{"compound": "ordered Ga0.625Al0.375Se", "space_group": "P3m1", "system": "+2% biaxial strain in the (0001) plane, other dimensions held", "method": "r²SCAN+D3(BJ)", "electron effective mass [mₑ]": 0.55}
{"compound": "Cd1 Cu2 Se4 Sn1", "space_group": "P-3m1", "system": "at 5 GPa", "method": "DFT (PBEsol)", "unit cell dimension a [angstrom]": 3.816, "c-axis length [angstrom]": 14.92, "density [g/cc]": 5.947, "mean distance to the closest neighbouring atom [angstrom]": 2.312, "average first-shell bond length around the Se site [angstrom]": 2.189, "experimental value": "Cd1 Cu2 Se4 Sn1 (tetragonal, I-42m) at ambient pressure: density = 5.75 g/cm³ (experimental)"}
{"compound": "cubic perovskite CsPbF3", "method": "DFT (PBEsol)", "remark": "doubtful", "hole effective mass m_h* harmonically averaged over directions [mₑ]": 0.329}
{"compound": "cubic BaCl2", "space_group": "Fm-3m", "method": "TPSS", "average volume per atom [Å3/atom]": 33, "experimental value": "volume = 32.95 Å³/atom (diffraction)"}